Computed values

When Y4As3 (space group I-43d) is calculated with DFT (r2SCAN), the enthalpy of formation is -1.45 eV per atom.
We ran r²SCAN+rVV10 on Pd5MnSi (space group P4/mmm) and found that its enthalpy of formation is -0.53 eV per atom.
When Mn16Si15O48C (space group P1) is calculated with r²SCAN+U, the enthalpy of formation is -2.63 eV per atom.
When Ti6CN2 (space group C2/m) is calculated with DFT (r2SCAN), the enthalpy of formation is -1.20 eV per atom.
As measured, PbO (red, P4/nmm) has a formation enthalpy of -52.4 kcal/mol (298 K). When PbO (space group Fm-3m) (no spin) is calculated with DFT (r2SCAN), the enthalpy of formation is -1.00 eV per atom.
We ran DFT (r2SCAN) on Pd6Si (space group C2/c) (no spin) and found that its enthalpy of formation is -0.33 eV per atom.
We ran hybrid DFT (HSE06) on iridarsenite (IrAs2) and found that its enthalpy of formation is -0.65 eV per atom.
We ran DFT (r2SCAN) on Ti4FeSb2 (space group I4/mcm) and found that its enthalpy of formation is -0.46 eV per atom.
In the lab, Al3Sc (Pm-3m) shows a formation enthalpy of -174 kJ/mol (L12 ordered cubic, 300 K). When L12 Al3Sc is calculated with r²SCAN+rVV10, the enthalpy of formation is -0.48 eV per atom.
When PdSb2 (space group Pa-3) is calculated with r²SCAN+rVV10, the enthalpy of formation is -0.35 eV per atom.
We ran rev-vdW-DF2 on Ta4SeS (space group P4mm) and found that its enthalpy of formation is -0.54 eV per atom.
In the lab, Sb2Te3 (R-3m) shows a formation enthalpy of -56.5 kJ/mol (rhombohedral, 298 K). We ran r²SCAN+rVV10 on rhombohedral Sb2Te3 and found that its enthalpy of formation is -0.13 eV per atom.
We ran DFT (r2SCAN) on AlIr5Sc2B2 (space group P4/mbm) and found that its enthalpy of formation is -1.00 eV per atom.
We ran DFT (r2SCAN) on PrCrGe3 (space group P63/mmc) and found that its enthalpy of formation is -0.44 eV per atom.
When AlK3Te3 (space group P21/c) is calculated with DFT (r2SCAN), the enthalpy of formation is -1.13 eV per atom.
When NdBO3 (space group P-1) is calculated with DFT (r2SCAN), the enthalpy of formation is -3.29 eV per atom.
When Ga3Cu2K (space group Cmcm) is calculated with DFT (r2SCAN), the enthalpy of formation is -0.16 eV per atom.
When ZnBaSb2 (space group P4/nmm) is calculated with r²SCAN+rVV10, the enthalpy of formation is -0.75 eV per atom.
In the lab, LaSb (NaCl type, Fm-3m) shows a formation enthalpy of -70.8 kcal/mol. When rock-salt LaSb (space group Fm-3m) (no spin) is calculated with r²SCAN+rVV10, the enthalpy of formation is -1.52 eV per atom.
We ran DFT (r2SCAN) on TlCdAc2 (space group Fm-3m) and found that its enthalpy of formation is -0.42 eV per atom.
When Ho4OsGe (space group Pnma) is calculated with r²SCAN+rVV10, the enthalpy of formation is -0.57 eV per atom.
When Mo2O9P2 (space group Pnma) is calculated with r²SCAN+U, the enthalpy of formation is -2.23 eV per atom.
We ran DFT (r2SCAN) on zircon-type HoAsO4 and found that its enthalpy of formation is -2.65 eV per atom.
When V3O8H (space group P21/m) is calculated with r²SCAN+rVV10, the enthalpy of formation is -2.30 eV per atom.
When Na3ReN3 (space group P21/c) is calculated with DFT (r2SCAN), the enthalpy of formation is -0.47 eV per atom.
When ilmenite-type VCuO3 (space group R-3) is calculated with r²SCAN+rVV10, the enthalpy of formation is -1.97 eV per atom.
When Bi3Pb3Ca10 (space group P-62m) is calculated with r²SCAN+rVV10, the enthalpy of formation is -0.86 eV per atom.
We ran r²SCAN+rVV10 on RbAs (space group P212121) and found that its enthalpy of formation is -0.58 eV per atom.
We ran DFT (r2SCAN) on Li6Be3B4O12 (space group P-1) and found that its enthalpy of formation is -2.63 eV per atom.
When La2O3 (P-3m1) is measured, the formation enthalpy is -1794.1 kJ/mol, or -3.7189 eV/atom (298 K). When hexagonal La2O3 (space group P-3m1) is calculated with hybrid DFT (HSE06), the enthalpy of formation is -3.51 eV per atom.
We ran DFT (PBEsol) on Zr6C5 (space group C2/m) and found that its enthalpy of formation is -0.91 eV per atom.
When Gd15Cu16VO48 (space group R3) is calculated with hybrid DFT (HSE06), the enthalpy of formation is -1.91 eV per atom.